Sr2TbRuO6 (P21/c): calculated and measured properties

### Volume
| source | value | notes |
|---|---|---|
| r2SCAN | 13.79 Å³/atom | calculated |
| expt. | 13.80 Å³/atom | diffraction |